* Ruddlesden-Popper K3Zn2F7: r2SCAN bulk modulus K 63 GPa
* monoclinic LuCuSe2 in P21/c, no. 14, start: HSE06: G0W0 from HSE06 lowest direct QP gap from one-shot GW starting from HSE06 2.04 eV, excess of the smallest direct quasiparticle bandgap over the fundamental one in one-shot GW from HSE06 0.00 eV
* monoclinic KH2PO4 in Cc, no. 9: r²SCAN+rVV10 average volume per atom 12 A^3/atom [experiment: KH2PO4 (Fdd2): volume = 11.85 Å³/atom (diffraction)]
* cubic Cs2SbIBr6 in Fm-3m, no. 225: HSEsol calculated direct band gap 0.81 eV, mass density 4.06 g cm⁻³, energy above the lowest-energy combination of other phases 89 meV/atom
* Bi2Mn3O9 in P2/m: r²SCAN+U E_f -1.6 eV atom⁻¹
* orthorhombic Cs3SrTlSn3 in Cmc21, no. 36: r2SCAN total magnetic moment per atom 0.0 μB per atom
* B3 MgO, spin-paired calculation: r2SCAN E_f -2.8 eV atom⁻¹ [experiment: MgO (phase not stated): formation enthalpy = -601.7 kJ/mol (298 K, macrocrystalline)]
* W2Mo3Te6Cl6 in P1: r²SCAN+rVV10 largest atom-resolved magnetic moment 1.94 μB, saturation magnetization 0.00 T, E(lowest non-FM order) − E(FM) -143 meV per magnetic atom
* rhombohedral SrYb4O5 in R-3m, no. 166: r2SCAN calculated electronic band gap 0.0 eV
* orthorhombic HoAlSn in Cmcm, no. 63: r2SCAN E_f -0.5 eV atom⁻¹
* LaNi4Ga2As2 in I4/mmm: r2SCAN total magnetic moment per atom 0.0 μB per atom
* monoclinic ordered Cs0.75Li0.25F in C2/m, no. 12: r2SCAN E_f -2.9 eV atom⁻¹